* Ga2Al3As5 (space group Cm), (11-20) surface, 8.0 Å film: DFT (LDA) electron affinity 4.2 eV
* α-Cl$_{2}$Zn(1 1 0) slab, 6.2 Å slab: DFT (PBE) electron affinity 3.8 eV
* BiSbTe$_{3}$, two-dimensional (2D) nanosheet: DFT (PBE) electron affinity 4.5 eV
* ordered Ba$_{0.25}$Ca$_{0.75}$BiS$_{2}$F, two-dimensional (2D) nanosheet: HSE06@PBE (remark: doubtful) electron affinity 4.3 eV
* TiO2 (space group P6222), (11-20) surface, 12.4 Å film: r²SCAN+D3(BJ)-ATM electron affinity 4.0 eV [experiment: TiO2 (phase not stated): electron affinity 3.9 eV]
* AlO$_{4}$Ta(1 0 0) slab (space group C2/m, #12), 17.4 Å slab: HSE06@PBE electron affinity 3.2 eV
* cuprite Cu$_{2}$O(1 1 1) slab, 7.3 Å slab: vdW-DF-cx electron affinity 4.3 eV [experiment: Cu2O (Pn-3m): electron affinity 3.1 eV (approximate value)]
* aluminum trichloride, atomically thin sheet: WC electron affinity 2.7 eV
* beta-CSi(1 1 0) slab, H-passivated thin film, t = 4.6 Å: DFT (PBE) electron affinity 2.5 eV
* MgSbS3, sheet: PBE+D3 electron affinity 4.9 eV
* AsGa(1 1 0) slab, 6.0 Å slab: DFT (r2SCAN) electron affinity 4.8 eV [experiment: electron affinity 4.07 eV (single crystal, (110) face, photoelectric threshold minus gap)]
* Ga$_{2}$NP(11$\bar{2}$0) slab (space group P3m1, #156), 7.1 Å slab: DFT (LDA) electron affinity 4.6 eV
* příbramite (CuSbSe2) (space group Pnma), (010) surface, 8.1 Å film: DFT (r2SCAN) electron affinity 4.5 eV [experiment: CuSbSe2 (Pnma): electron affinity 3.84 eV (hydrazine solution-processed film, from valence band edge plus gap)]
* orthorhombic Ag$_{2}$O$_{4}$S(0 1 0) slab, 5.7 Å slab: HSE06@PBE electron affinity 4.5 eV
* wurtzite MgSe (space group P63mc), (10-10) surface, 11.0 Å film: r²SCAN+D3(BJ) electron affinity 3.3 eV
* A-type Lu$_{2}$O$_{3}$(0001) slab (space group P$\bar{3}$m1, #164), 5.7 Å slab: PBE+D3(BJ) electron affinity 3.1 eV [experiment: Lu2O3 (Ia-3): electron affinity 2 eV]
* AlO$_{3}$Y(11$\bar{2}$0) slab (space group R$\bar{3}$c, #167), 8.0 Å slab: DFT (r2SCAN) electron affinity 2.1 eV
* scheelite-type CaF$_{4}$Zn(0 0 1) slab, 11.0 Å slab: HSE06@PBE electron affinity 2.8 eV
* GeI$_{2}$Y$_{2}$ (space group R$\bar{3}$m, #166), two-dimensional (2D) nanosheet, 2-layer slab: DFT (LDA) electron affinity 4.7 eV
* ordered CdS$_{0.5}$Se$_{0.5}$(11$\bar{2}$0) slab (space group P3m1, #156), 10.5 Å slab: LAK electron affinity 4.0 eV
* BaCdFSb(1 0 0) slab (space group P4/nmm, #129), 9.3 Å slab: r²SCAN+D3(BJ) electron affinity 2.3 eV
* CdCl$_{2}$, Br$_{\mathrm{Cl}}$ in a sheet, substituted fraction x = 1/24: rev-vdW-DF2 electron affinity 4.3 eV
* WS2 (space group P63/mmc), sheet, 5 layers: PBE+D3(BJ) electron affinity 4.0 eV [experiment: WS2 (R3m): electron affinity 3.62 eV (film, 1 layer, inverse photoemission with UPS)]
* CdClHO(11$\bar{2}$0) slab (space group P6$_{3}$mc, #186), 9.1 Å slab: DFT (LDA) electron affinity 4.5 eV
* ordered Hf$_{0.5}$Ti$_{0.5}$S$_{2}$ (space group P2/m, #10), two-dimensional (2D) nanosheet, 1 layer thick: hybrid DFT (HSE06) electron affinity 5.4 eV
* ordered InP$_{0.6}$Sb$_{0.4}$(1 0 0) slab (space group Imm2, #44), 4.3 Å slab: PBEsol+D3(BJ) electron affinity 3.5 eV
* InAlNSb (space group P3m1), (11-20) surface, 3.9 Å film: DFT (PBEsol) electron affinity 3.7 eV
* LaLuO$_{3}$(11$\bar{2}$0) slab (space group P3m1, #156), 3.8 Å slab: HSE06@PBE electron affinity 1.4 eV
* BiSbSeTe$_{2}$ (space group P2/m, #10), two-dimensional (2D) nanosheet, 2-layer slab: hybrid DFT (HSE06) electron affinity 4.4 eV
* ordered Sn$_{0.5}$Ge$_{0.25}$Si$_{0.25}$O$_{2}$(0 1 0) slab (space group Cmm2, #35), 9.6 Å slab: RPBE electron affinity 6.6 eV
* Pb$_{3}$STe$_{2}$(10$\bar{1}$0) slab (space group P$\bar{3}$m1, #164), 7.8 Å slab: DFT (PBEsol) electron affinity 4.1 eV
* tetragonal HfO$_{2}$(1 0 0) slab, 9.0 Å slab: DFT (PBE) electron affinity 1.9 eV [experiment: HfO2 (phase not stated): electron affinity 2.5 eV]